Computed values

GGA-PBE run on CsPrSe2 in R-3m finished: density = 5.00 g/cm³, energy above competing phases = -93 meV/atom
r2SCAN+U run on BiCrF8 in C2/c finished: volume = 17 Å³ per atom
r2SCAN+D4 run on BiPtSe in R3m finished: formation energy = -0.3 eV per atom
rev-vdW-DF2 run on As4BrO6Tl in P6/mmm finished: net magnetic moment = 0.0 μB per atom
r²SCAN run on Li2Fe5S8 in I-4m2 finished: density = 3.03 g/cm³, energy above competing phases = 135 meV/atom, cohesive energy = 3.95 eV/atom
r2SCAN+U run on Cr2O6V in Fdd2 finished: formation energy = -2.2 eV per atom
r2SCAN+U run on AlCoF5 in Immm finished: calculated least direct gap = 3.96 eV
r²SCAN run on GdOSbZn in P4/nmm finished: calculated band gap = 0.6 eV
r²SCAN run on S5Ti4V in P-6m2 finished: net magnetic moment = 0.0 μB per atom
r2SCAN+rVV10 run on CsF3Nb2O4 in Fmm2 finished: formation energy = -3.0 eV per atom
RPBE run on Cs2LiScBr6 in Fm-3m, compare: structure finished: volume in RPBE = 36.48 Å³ per atom, formation energy in RPBE = -1.726 eV per atom
r²SCAN run on Na2PtBr6 in P-31m finished: density = 4.69 g/cm³, energy above competing phases = 118 meV/atom, cohesive energy = 2.67 eV/atom
DD-r2SCANH with spin-orbit coupling run on stannite Cu2GeS4Zn finished: calculated band gap = 1.6 eV [expt.: band gap = 2.25 eV (stannite, 300 K, direct)]
r2SCAN+rVV10 run on Cs2ScInBr6 in P-6m2 finished: density = 3.93 g/cm³, energy above competing phases = 68 meV/atom, cohesive energy = 3.48 eV/atom
an optimally tuned hybrid (PBE-based, with a spin-orbit correction) run on O3Pb2 in R-3 finished: calculated excess of the least direct gap over the band gap, by the optimally tuned hybrid = 0.40 eV
GGA-PBE run on ZrNiGa in P-62m finished: net magnetic moment = 0.0 μB per atom
r2SCAN+rVV10 run on KFeBr3 in Pnma finished: splitting of the conduction edge between the spins = 0.00 eV
GW (G0W0@r2SCAN) run on CaO8S2Sr in Amm2, start: r²SCAN finished: calculated band gap = 9.5 eV
r²SCAN run on HfMoSn4 in I4/mcm finished: bulk modulus = 106 GPa
r2SCAN+rVV10 run on LiMnVO4 in Cmcm finished: volume = 11 Å³ per atom [expt.: volume = 11.45 Å³/atom (297 K, diffraction)]
r2SCAN+U+rVV10 run on Cl4MoN2 in I4/m finished: density = 2.81 g/cm³, energy above competing phases = 133 meV/atom
r²SCAN run on BaIr2P2 in P4/nmm finished: volume = 20 Å³ per atom [expt.: BaIr2P2 (I4/mmm): volume = 19.58 Å³/atom (diffraction)]
GGA-PBE run on Cr2O4Pb in Fd-3m finished: largest atomic moment = 2.48 μB, magnetisation = 0.78 T, lead of parallel spins over the best other order = 1 meV per magnetic atom
r²SCAN run on Cu4TiSe4 in P-43m finished: electronic permittivity by r2SCAN = 9.61